DFT results

We ran GGA-PBE on Pb$_7$S$_4$Se$_3$ in R$\bar{3}$m (ε_[11$\bar{2}$0] = -3%, uniaxial) and found that its volume is 27.9 Å³/atom. When TiSi$_2$O$_6$ in C222 is calculated with SevenNet-0 (machine-learned potential), the volume is 16.0 Å³/atom. We ran GGA-PBEsol on Al and found that its volume is 16.2 Å³/atom. As measured, Al (Fm-3m) has a volume of 16.60 Å³/atom (diffraction). When Nb$_2$MoRu$_9$ intermetallic in P4/mmm is calculated with GGA-PBE, the volume is 14.6 Å³/atom. We ran PET-OMat-S (machine-learned potential) on strontium zirconium niobium oxide (Sr$_2$ZrNbO$_6$) in P4/mmm (pressure: 8 GPa) and found that its volume is 13.5 Å³/atom. When scheelite LaNbO$_4$ is calculated with PET-OMAD-S (machine-learned potential), the volume is 14.2 Å³/atom. As measured, LaNbO4 (C2/c) has a volume of 13.95 Å³/atom (diffraction). We ran MACE-MPA-0+D3(BJ) (machine-learned potential) on Al$_2$CS in R3m and found that its volume is 15.2 Å³/atom. When LiFeS2 in C2/m is calculated with GGA-PBEsol, the volume is 13.8 Å³/atom. When Ca$_3$Pb intermetallic in Pm$\bar{3}$m (ε_[001] = +1.6%, uniaxial) is calculated with PET-OMAD-S (machine-learned potential), the volume is 31.5 Å³/atom. We ran GGA-PBE on Hf$_2$CrGa$_3$ intermetallic in Pbcm and found that its volume is 17.0 Å³/atom. When B4Al2Sb2PN3 in Pm is calculated with MACE-MPA-0 (machine-learned potential), the volume is 14.5 Å³/atom. When tantalum platinum germanide (TaPtGe) in P4/nmm (pressure: 4 GPa) is calculated with GGA-PBE, the volume is 16.9 Å³/atom. We ran SevenNet-l3i5 (machine-learned potential) on HfZr3O8 in Pmmm and found that its volume is 11.3 Å³/atom. We ran GGA-PBE on barium strontium titanium oxide (BaSrTi$_2$O$_6$) in P4/mmm and found that its volume is 12.7 Å³/atom. We ran MACE-MPA-0 (machine-learned potential) on LuNi$_5$ intermetallic in P6/mmm (+2.4% (11$\bar{2}$0) biaxial strain) and found that its volume is 13.7 Å³/atom. When unstrained LuNi5 (P6/mmm) is measured, the volume is 13.39 Å³/atom (diffraction). We ran r2SCAN+D3(BJ) on InB$_2$N$_2$P in P3m1 and found that its volume is 10.1 Å³/atom. We ran LDA on tin silicide (SnSi$_2$) in I$\bar{4}$m2 (-0.8% (110) biaxial strain) and found that its volume is 23.7 Å³/atom. We ran MACE-MPA-0 (machine-learned potential) on TiTaSe$_2$Te$_2$ in Pm and found that its volume is 27.6 Å³/atom. We ran LDA on L10 FePt in P4/mmm (+1% (001) biaxial strain) and found that its volume is 13.1 Å³/atom. In experiments on unstrained FePt (P4/mmm), the volume is 13.70 Å³/atom (diffraction). When A15 Nb$_3$Ge in Pm$\bar{3}$n (+1% (110) biaxial strain) is calculated with PET-OMat-S (machine-learned potential), the volume is 17.5 Å³/atom. As measured, unstrained Nb3Ge (Pm-3n) has a volume of 17.25 Å³/atom (diffraction). We ran PET-OMAD-S (machine-learned potential) on CoNiGeSi in Pmc2$_1$ (-0.75% (100) biaxial strain) and found that its volume is 12.2 Å³/atom. When calcium titanium tin oxide (CaTi$_2$SnO$_6$) in P4/mmm is calculated with GGA-PBEsol, the volume is 11.6 Å³/atom. We ran SevenNet-0 (machine-learned potential) on TiTaNbCo9 in Amm2 (+2% uniaxial strain along [100]) and found that its volume is 12.0 Å³/atom. When tetragonal Ag$_2$HgI$_4$ (+1.2% (001) biaxial strain) is calculated with GGA-PBEsol, the volume is 36.2 Å³/atom. As measured, unstrained Ag2HgI4 (I-4) has a volume of 36.01 Å³/atom (diffraction). When TiPt$_3$Si$_3$Ge in Pm (ε_[010] = +1%, uniaxial) is calculated with GGA-PBE, the volume is 16.0 Å³/atom. We ran PET-OMat-S (machine-learned potential) on NbWSi2 in Pmmm (at 3 GPa) and found that its volume is 15.0 Å³/atom. When ordered In$_{0.5}$Al$_{0.5}$As in Amm2 is calculated with RPBE, the volume is 22.4 Å³/atom. We ran GGA-PBE on Ti$_3$Ge$_2$Si in P6$_3$/mmc and found that its volume is 17.3 Å³/atom. When ordered Cs$_{0.25}$K$_{0.75}$Cl in R$\bar{3}$m (ε_[11$\bar{2}$0] = -2.4%, uniaxial) is calculated with GGA-PBE, the volume is 34.8 Å³/atom. We ran GGA-PBEsol on Mg2Sn2S3Se in Cm and found that its volume is 21.5 Å³/atom. When TiSiO$_4$ in C2 is calculated with GGA-PBE, the volume is 20.9 Å³/atom. We ran rSCAN on AgSn intermetallic in P3m1 and found that its volume is 22.2 Å³/atom.